Computed values

Formula	Space group	Case	Method	Remark	Result	expt.
rhombohedral CdPb₃S₄	R3̄m, no. 166	-	LDA	-	volume 23.7 Å³ per atom	-
monoclinic Cd₂CaCs₂Te₄	C2/m, no. 12	-	r²SCAN	-	hole mass (harmonic mean over directions) 0.604 m_e	-
Cd2STe	P3m1	-	r2SCAN0	-	calculated band gap 1.76 eV	-
Li4Ag4SeS3	Cm	-	M06	-	calculated band gap 2.72 eV	-
CaYCuSi	F-43m	-	HSE06	-	elastic constant C44 45.06 GPa; Poisson's ratio (Hill average) 0.232; longitudinal speed of sound in a polycrystal 5.261 km/s; transverse speed of sound in a polycrystal 3.110 km/s; elastic Debye temperature 367.3 K	-
cubic InPdZrLi	F4̄3m, no. 216	-	HSE06	-	calculated smallest direct gap 1.433 eV	-
Mg4Pt2SnGe	P-6m2	-	LAK	doubtful: it includes the strain energy of another functional's geometry	formation energy -0.54 eV per atom	-
monoclinic HgCs₂Po₂	C2/m, no. 12	+1.5% uniaxial strain along [001], other dimensions held	PBEsol	without LO-TO splitting	highest zone-center phonon frequency 171 cm⁻¹	-
tetragonal CdAu₂SiS₄	I4̄2m, no. 121	-	r2SCAN+SOC	-	hole mass (harmonic mean over directions) 0.248 m_e	-
orthorhombic GaInY₂N₄	Amm2, no. 38	-	HSE12s+SOC	-	calculated band gap 1.75 eV	-
Al3Ni2	Cmmm	-	r²SCAN	-	lowest optical phonon at the zone centre (negative if imaginary) 137.2 cm⁻¹	-
MoCu	Amm2	-	r²SCAN	-	density 9.629 g/cm³; mean distance to the nearest neighbour 2.576 Å; lattice constant a 3.926 Å; lattice constant b 7.622 Å; lattice constant c 7.352 Å; mean distance from the Cu site to its 12 nearest neighbours 2.694 Å	-
CoSn2	I4/mcm	+1.5% uniaxial strain along [110]	CHGNet 0.3.0 (machine-learned potential)	-	lowest optical phonon at the zone centre (negative if imaginary) 12.70 cm⁻¹	-
Zr4AgGa	I422	-	PBEsol	-	formation energy -0.25 eV per atom	-
tetragonal Al₆NiCo₃Ti₂	I4mm, no. 107	at 6 GPa	r²SCAN	-	volume 12.5 Å³ per atom	-
RbNaAg2Se2	P-3m1	-	PET-MAD-S 1.6 (machine-learned potential)	-	volume 25.8 Å³ per atom	-
monoclinic AgCNS	C2/c, no. 15	at 16 GPa	PBEsol	-	lattice constant a 7.217 Å; lattice constant b 7.329 Å; lattice constant c 7.767 Å; density 5.376 g/cm³; mean distance to the nearest neighbour 1.508 Å; shortest distance from C to its first shell of neighbours 1.168 Å	AgCNS (C2/c): a = 8.792, b = 7.998, c = 8.207 Å (293 K, X-ray diffraction, on the paper's own axes); AgCNS (C2/c) at ambient pressure: density = 3.746 g/cm³
chalcopyrite SnMgP₂	-	+3.6% uniaxial strain along [110]	r2SCAN+D3(BJ)-ATM	-	lowest optical phonon at the zone centre (negative if imaginary) 91.08 cm⁻¹; mean electronic relative permittivity 8.136; long-wavelength refractive index (mean over directions) 2.852	-
H-phase AlTi₂N	-	-1% biaxial strain in the (0001) plane	optB86b-vdW	-	density of states within about 0.2 eV of the Fermi level 0.465 states/eV per atom; energy relative to the unstrained cell 2.949 meV/atom; mean in-plane stress, positive in tension -3.481 GPa	-
monoclinic ordered In₁.₅Al₀.₅S₃	Cm, no. 8	+3.6% shear strain between [100] and [010]	r2SCAN+D3(BJ)	doubtful: the cells may differ in a second way, such as a distortion that only some of them made, so their differences needn't come from the stated change	energy relative to the unstrained cell 1.469 meV/atom; shear stress 0.976 GPa	-
trigonal Al₃BN₂P₂	P3m1, no. 156	-	optB86b-vdW	-	formation energy -0.77 eV per atom	-
rhombohedral Al₄CdP₄Te	R3m, no. 160	-2% uniaxial strain along [11-20]	r²SCAN	-	mean transverse strain 0.491 %	-
Ta8NiSi3	P422	-	MACE-MPA-0 (machine-learned potential)	-	lowest optical phonon at the zone centre (negative if imaginary) 84.93 cm⁻¹	-
cubic IrRuMoMg	F4̄3m, no. 216	-	LDA	-	density of states within about 0.2 eV of the Fermi level 1.201 states/eV per atom; mean Fermi velocity 2.173 10⁵ m/s; elastic constant C11 237.6 GPa; elastic constant C12 260.6 GPa; elastic constant C44 101.0 GPa	-
cubic InPd₃	Pm3̄m, no. 221	+1% uniaxial strain along [001]	PET-OMAD-S (machine-learned potential)	-	volume 15.7 Å³ per atom	-
rhombohedral HgPtF₆	R3̄, no. 148	-	evGW0@r2SCAN	-	calculated smallest direct gap 4.752 eV	-
orthorhombic cupric selenide	Pmmn, no. 59	on the lattice of CuTe	r2SCAN+D3(BJ)	without LO-TO splitting	highest zone-center phonon frequency 221 cm⁻¹	unstrained CuSe (hexagonal CuSe, P63/mmc): highest zone-centre phonon = 262 cm⁻¹ (powder, micro-Raman spectroscopy)
tetragonal PdLi₂H₄	I4/mmm, no. 139	-	SevenNet-l3i5 (machine-learned potential)	-	volume 9.4 Å³ per atom	-
cubic AlNiAgTi	F4̄3m, no. 216	-	BEEF-vdW	-	lowest optical phonon at the zone centre (negative if imaginary) 113.2 cm⁻¹	-
tetragonal NiMg₅	P4/mmm, no. 123	-	HSE06	-	bulk modulus 46 GPa	-
orthorhombic AlBN₂	Pmc2₁, no. 26	-3.6% biaxial strain in the (100) plane	PET-OMat-S (machine-learned potential)	-	volume 7.8 Å³ per atom	-
cubic Mn₇Pd	Fm3̄m, no. 225	-3% biaxial strain in the (001) plane	HSE06	-	density of states within about 0.2 eV of the Fermi level 0.393 states/eV per atom; spin polarisation near the Fermi level 45.56 %; largest spin moment on one atom 3.537 μB	-